Calculated properties

Bi$_2$Se$_3$ (bismuth selenide) in P$\bar{3}$m1 by r²SCAN => calculated direct gap E$_g$,dir 0.743 eV; vs experiment: Bi2Se3 (quintuple-layer structure, R-3m): band gap 0.3 eV (ARPES)